First-principles data

formula, symmetry, case, theory, remark, result, expt.
ordered GaP0.25As0.75, "I-42m, tetragonal", -, PBE+D3(BJ), -, calculated Eg (direct) 0.655 eV, "GaP0.25As0.75 (alloy, F-43m): band gap 1.72 eV (film, photoluminescence)"
ordered Ge1.5Si1.5N4, "Pm, monoclinic", uniaxial strain ε = +0.5% along [001], GGA-PBEsol, -, hole eff. mass (directional harmonic avg.) 1.209 m_e; total energy per atom referenced to zero strain 0.161 meV per atom; σ_uniaxial (tensile > 0) 1.208 GPa, -
zinc-blende cadmium oxide, -, +1.5% equibiaxial strain in (001), LDA, -, "total energy per atom referenced to zero strain 0.598 meV per atom; average in-plane normal stress (+ tensile, − compressive) 0.420 GPa", -
ordered In0.75Al0.25P, "Amm2, orthorhombic", "uniaxial [010] strain of +2%, laterally clamped", GGA-PBE, -, effective mass of electrons 0.07 m_e, -
Ti3Mo3C2N4, P3m1, on the lattice of Hf3Mo3C2N4, LDA, -, calculated Eg 0.0 eV, -
ordered GaSb0.8As0.2, "I-4m2, tetragonal", -, PET-MAD-S 1.6 (machine-learned potential), -, compression modulus 52 GPa, -
MgI2, R-3m, -1.6% biaxial strain in the (0001) plane, PBE+D3(BJ), without LO-TO splitting, highest optical phonon frequency at Γ 277 1/cm, -
GeSi5, "P3m1, trigonal", -, GGA-PBEsol, -, compression modulus 90 GPa, -
Pt4S4Se3Te, "P3m1, trigonal", using the Mo4S4Se3Te cell parameters, PBE+D3(BJ), -, DOS within ~0.4 eV of EF 0.616 states/eV per atom, -
TiMoRh3Co3, "P4mm, tetragonal", +0.8% equibiaxial strain in (001), GGA-PBEsol, -, unit-cell parameter a 3.716 angstrom; unit-cell edge length c 7.274 angstrom; ρ 10.40 g cm⁻³; nearest-neighbor distance averaged over all atoms 2.538 angstrom; shortest center-to-vertex distance in the Mo coordination polyhedron 2.471 angstrom; distance from molybdenum to the furthest atom in its first coordination sphere 2.628 angstrom, -
wurtzite indium antimonide, -, -0.5% equibiaxial strain in (0001), LDA, -, "total energy per atom referenced to zero strain 0.520 meV per atom; average in-plane normal stress (+ tensile, − compressive) -0.500 GPa", -
ordered Mg0.5Zn0.5S, "Cm, monoclinic", +2.4% equibiaxial strain in (001), GGA-PBE, -, "total energy per atom referenced to zero strain 8.367 meV per atom; average in-plane normal stress (+ tensile, − compressive) 2.559 GPa", -
Zr2Ti2NbN5, "Immm, orthorhombic", -, LAK, -, DOS within ~0.2 eV of EF 0.416 states/eV per atom, -
Mg2OsH6, "Fm-3m, cubic", +1% equibiaxial strain in (111), SevenNet-0 (machine-learned potential), -, "total energy per atom referenced to zero strain 0.631 meV per atom; average in-plane normal stress (+ tensile, − compressive) 1.184 GPa", -
BiSb3Se2Te4, -, "nanosheet, +1% uniaxial strain along the shortest lattice vector", HSE06@PBE, -, CBM depth below vacuum 4.2 eV, -
AuBi4, "Ccce, orthorhombic", using the AuSn4 cell parameters, LDA, -, DOS within ~0.2 eV of EF 0.467 states/eV per atom, -
Li2TaNbO6, "Pmm2, orthorhombic", under +2.4% shear between [010] and [001], CHGNet 0.3.0 (machine-learned potential), -, total energy per atom referenced to zero strain 0.608 meV per atom; shear component of the stress tensor 0.620 GPa, -
Al4C2Ge, "R3m, rhombohedral", -, PET-MAD-S 1.6 (machine-learned potential), -, lowest zone-center optical phonon frequency (negative if imaginary) 67.18 1/cm, -
WO3, Pm-3m, -1% biaxial strain in the (001) plane, r²SCAN, without LO-TO splitting, highest optical phonon frequency at Γ 631 1/cm, -
MnAl2Te4, "I-42m, tetragonal", under +3.6% shear between [001] and [100], GGA-PBEsol, -, magnetic moment per atom 0.0 μB/atom, -
Li2SrGa2, "I4/mmm, tetragonal", -, GGA-PBEsol, -, formation energy from the elements -0.3 eV/atom, -
cubic zirconium nitride, -, -, LDA, -, DOS within ~0.4 eV of EF 0.315 states/eV per atom, -
AuSn8Sb, C222, "-2.4% biaxial strain in the (001) plane, other dimensions held", SCAN, -, calculated Eg 0.0 eV, -
TaNbN2, C2/m, -2.4% uniaxial strain along [100], CHGNet 0.3.0 (machine-learned potential), -, average volume per atom 11 Å3/atom, -
6H-SiC, P63mc, started as P63mc, PET-OMAD-S (machine-learned potential), -, total energy with respect to the R3m structure -0.10 meV per atom, -
CaCd2ZnO4, "Pm, monoclinic", under +3.6% shear between [010] and [001], AM05, -, calculated Eg (direct) 0.642 eV, -
Sn2TeS2Se, -, sheet, MS2, -, DOS within ~0.2 eV of EF 0.167 states/eV per atom, -
Cs3ZnCl5, "I4/mcm, tetragonal", uniaxial strain ε = +1% along [100], HSE06@PBE, -, calculated Eg 5.9 eV, -
strontium selenide, "Fm-3m, cubic", -, LDA, -, calculated Eg 1.9 eV, "band gap 3.81 eV (single crystal, optical spectra)"
BiCuSeO, "P4/nmm, tetragonal", -3% equibiaxial strain in (110), PET-OMat-S (machine-learned potential), without LO-TO splitting, highest optical phonon frequency at Γ 454 1/cm, -
HfZr4O10, I4/m, "+1.5% biaxial strain in the (100) plane, other dimensions held", r²SCAN, -, "total energy per atom referenced to zero strain 9.600 meV per atom; average in-plane normal stress (+ tensile, − compressive) 9.055 GPa", -
Zr6BSn2, "P-62m, hexagonal", -, PET-OMat-S (machine-learned potential), -, GH 60.37 GPa; Young's modulus E in the Hill approximation 153.1 GPa; C11 187.3 GPa; C12 65.37 GPa; C13 81.13 GPa; C33 161.6 GPa, -